Computed values

Be3Zn2O5 in R3m / DFT-r2SCAN / ΔHf: -2.3 eV per atom
NaZnCdAlSe3S in P1 / DFT-HSE06 / effective mass of electrons: 0.19 m0
Ir2CuZn5 in I4/mmm / DFT-PBEsol / ΔHf: -0.2 eV per atom
Rh2AgZn3 in P4/mmm / AM05 / ΔHf: -0.3 eV per atom
ordered CuTe0.5S0.5 in Cmc21 / DFT-r2SCAN / elastic Debye temperature θD: 185.3 K
MgO in P3m1, +2.4% shear strain between [1-100] and [11-20] / DFT-HSE06 / theoretical direct band gap: 5.217 eV [observed: unstrained MgO (Fm-3m): band gap = 7.8 eV]
Ca2Rh3Mg in R-3m / BEEF-vdW (remark: doubtful: the average over energy may be far from the value at the Fermi level itself, and can even change the other way) / electronic density of states near the Fermi level (within about 0.4 eV): 0.935 states/eV per atom
ZrNbAlC in P63mc / MACE-MPA-0 (machine-learned potential) / B0: 142 GPa
Cs2PdC2 in P-3m1 / GW (G₀W₀@HSE06) / theoretical direct band gap: 2.941 eV
MoIr2 in Cmcm / MACE-MPA-0 (machine-learned potential) / cell volume per atom: 15 Å³/atom
RbMgBi in P4/nmm, -2.25% biaxial strain in the (110) plane, other dimensions held / B1WC / theoretical direct band gap: 1.326 eV / E_strain: 6.552 meV/atom / average in-plane normal stress (+ tensile, − compressive): -1.329 GPa
magnetite (ferroferric oxide) in Fd-3m / r2SCAN+rVV10 / cell volume per atom: 11 Å³/atom [observed: volume = 10.51 Å³/atom (14 K, diffraction)]